* Mg2MnB6 (space group C2/m): PBE shortest distance between two atoms 1.730 Å
* SrZn2AsSb (space group P3m1), (11-20)-oriented surface, slab thickness = 4.3 Å: r²SCAN ionization energy 4.38 eV
* fluorite-type LuH2 (space group Fm-3m), (110) surface, 14.2 Å film: PBE density of states within about 0.2 eV of the Fermi level 0.223 states/eV per atom
* β-MoNi4: PBE volume 11.7 Å³/atom; vs experiment: volume 11.66 Å³/atom (diffraction)
* B2CS, isolated sheet: PET-OMAD-S (machine-learned potential) highest zone-centre vibration of the computed cell 958.4 cm⁻¹
* Pt2Mo-type VNi2 (space group Immm), (010)-oriented surface, slab thickness = 5.3 Å: PBEsol surface energy 3.27 J/m2
* alpha-quartz SiO2, (0001)-oriented surface, slab thickness = 7.3 Å: PBE ionization energy 8.64 eV; vs experiment: SiO2 (amorphous): ionisation energy 9.4 eV
* NiTeSe (space group P3m1), (11-20)-oriented surface, slab thickness = 3.7 Å: PBEsol density of states within about 0.2 eV of the Fermi level 0.431 states/eV per atom
* Ga5PAs4 (space group R3m), (11-20)-oriented surface, slab thickness = 8.1 Å: PET-OMat-S (machine-learned potential) surface energy 0.56 J/m2
* Fe3Co2Pt (space group P4/mmm), (110)-oriented surface, slab thickness = 7.8 Å: r²SCAN work function 4.88 eV
* WC-type TaC (space group P-6m2), neutral C vacancy, 36-atom cell: r2SCAN+SOC density of states within about 0.4 eV of the Fermi level 0.623 states/eV per atom
* Si5C3 (space group P-43m), In_Si (next to 4 Si), substitution level 1/20: r²SCAN (remark: doubtful: the moment doesn't fit the electron count, so bands are partly filled on this k-mesh) net spin moment of the cell 0.851 μB, largest spin moment on one atom 0.146 μB
* YSc2N3, (110)-oriented film, t_film ≈ 9 Å, surface ∥ parent {100}_cubic, outermost Y → Al: r2SCAN+D3(BJ)-ATM electron affinity 3.42 eV
* Li4Mg4AsP3 (space group P-43m): PBEsol birefringence (extraordinary less ordinary index) 0.000
* Ba2LaCu2TlO7 (space group Pmm2), V_O^× (site 1 of 4), 26-atom cell, μ_i = μ_i(pure element): r²SCAN (remark: doubtful: it includes the strain energy of another functional's geometry) formation energy 3.13 eV
* In2GaAs3 (space group I-4m2), (100) surface, 8.3 Å film: PBEsol+D3 ionization energy 4.84 eV